DFT results

DFT (r2SCAN) run on Ta5NbN3 in No. 8 finished: mean atomic volume = 13 Å^3/atom
DFT (LDA) run on Hf2ZrSSe5 in No. 156, -1.6% (0001) biaxial strain finished: mean atomic volume = 22 Å^3/atom
DFT-PBE run on chalcopyrite CuInTe2 finished: min. optical phonon freq. at Γ (imag. as negative) = 49.67 cm⁻¹
RPBE run on ordered NiGe0.5Si0.5 in No. 26, -3.6% axial strain along [100] at fixed cross-section (remark: doubtful: it includes the strain energy of another functional's geometry) finished: energy relative to the unstrained structure = 43.19 meV atom⁻¹
DFT (LDA) run on InSbSe2Te in R3m, on the lattice of BiSbSe2Te finished: calculated band gap = 0.4 eV
CHGNet 0.3.0 (machine-learned potential) run on Hf2MoN3 in No. 71, P = 12 GPa finished: mean atomic volume = 11 Å^3/atom
DFT-PBEsol run on rock-salt TiC in No. 225, +1.5% (001) biaxial strain finished: electronic density of states near the Fermi level (within about 0.2 eV) = 0.152 states/eV per atom, ⟨vF⟩ = 5.597 10⁵ m/s, energy relative to the unstrained structure = 7.933 meV atom⁻¹, average of the two in-plane principal stresses (tension taken as positive) = 8.483 GPa
DFT-PBEsol run on ordered Ge0.5Si0.5C in No. 156, +2.4% (11-20) biaxial strain (remark: without LO-TO splitting) finished: ω_max(Γ) = 745 cm⁻¹
DFT (r2SCAN) run on Nb in Im-3m, at 5 GPa finished: mean atomic volume = 18 Å^3/atom [measured: Nb (Im-3m) at ambient pressure: volume = 18.07 Å³/atom (diffraction)]
DFT-PBEsol run on LiCrS2 in No. 12, -0.8% (001) biaxial strain finished: maximum first-shell S–neighbour separation r_max = 2.557 angstrom, strain perpendicular to the (001) plane = 0.490 %
DFT (r2SCAN) run on Ba3B2As4 in P212121 finished: electron effective mass m* = 0.71 m0
DFT-PBE run on AgCuSe in No. 129 (remark: doubtful: it includes the strain energy of another functional's geometry) finished: E_form = 0.0 eV per atom